DFT results

compound	space group	experiment	method	remark	result
Fr2CaH4	I4/mmm, No. 139	-	r²SCAN	-	max. phonon frequency 1189 cm^-1; zone-center wavenumber ν_LO of the highest longitudinal mode 1057 cm^-1; centroid of the phonon DOS 419 cm^-1; T_D derived from the average phonon frequency 803 K; maximum phonon gap 194 cm^-1; zero-point vibrational energy 77.9 meV atom⁻¹
six-layer hexagonal BaRuO3	-	-	r²SCAN	may be too low, without LO-TO splitting	max. phonon frequency 635 cm^-1
Sr2TiRuO6	I4/m, No. 87	-	r²SCAN	may be too low, without LO-TO splitting	max. phonon frequency 805 cm^-1
La3Ni	Pnma	-	r²SCAN	-	max. phonon frequency 134 cm^-1; centroid of the phonon DOS 74 cm^-1; T_D derived from the average phonon frequency 141 K; maximum phonon gap 6 cm^-1; zero-point vibrational energy 13.7 meV atom⁻¹; constant-volume specific heat capacity at 298 K 0.207 J/(g K)
K3Pt2O4	Cmcm, No. 63	-	r²SCAN	may be too low, without LO-TO splitting	max. phonon frequency 601 cm^-1
AuInSe2	P4_2/m, No. 84	-	r2SCAN+rVV10	-	max. phonon frequency 251 cm^-1; zone-center wavenumber ν_LO of the highest longitudinal mode 244 cm^-1; centroid of the phonon DOS 123 cm^-1; T_D derived from the average phonon frequency 235 K; maximum phonon gap 23 cm^-1; zero-point vibrational energy 22.8 meV atom⁻¹
Cs2SiS3	C2/m, No. 12	-	r2SCAN+rVV10	-	max. phonon frequency 618 cm^-1; zone-center wavenumber ν_LO of the highest longitudinal mode 618 cm^-1; centroid of the phonon DOS 194 cm^-1; T_D derived from the average phonon frequency 371 K; maximum phonon gap 95 cm^-1; zero-point vibrational energy 36.0 meV atom⁻¹
cubic GaMo4Se8	-	-	r²SCAN	has imaginary modes; may be too low, without LO-TO splitting	max. phonon frequency 344 cm^-1
Li2TaO3	Immm	-	r²SCAN	may be too low, without LO-TO splitting	max. phonon frequency 751 cm^-1
Sr3AgF7	Cmcm, No. 63	-	r²SCAN	-	max. phonon frequency 389 cm^-1; zone-center wavenumber ν_LO of the highest longitudinal mode 389 cm^-1; centroid of the phonon DOS 197 cm^-1; T_D derived from the average phonon frequency 378 K; maximum phonon gap 0 cm^-1; zero-point vibrational energy 36.7 meV atom⁻¹
alpha-Mg3Bi2	P-3m1, No. 164	Debye temperature 175 K (single crystal, calorimetric, T^3 term of low-temperature heat capacity)	r2SCAN+rVV10	-	max. phonon frequency 282 cm^-1; zone-center wavenumber ν_LO of the highest longitudinal mode 243 cm^-1; centroid of the phonon DOS 135 cm^-1; T_D derived from the average phonon frequency 260 K; maximum phonon gap 14 cm^-1; zero-point vibrational energy 25.2 meV atom⁻¹
Sc2Te3	P2_1/m, No. 11	-	r2SCAN+rVV10	-	max. phonon frequency 276 cm^-1; zone-center wavenumber ν_LO of the highest longitudinal mode 273 cm^-1; centroid of the phonon DOS 136 cm^-1; T_D derived from the average phonon frequency 261 K; maximum phonon gap 32 cm^-1; zero-point vibrational energy 25.3 meV atom⁻¹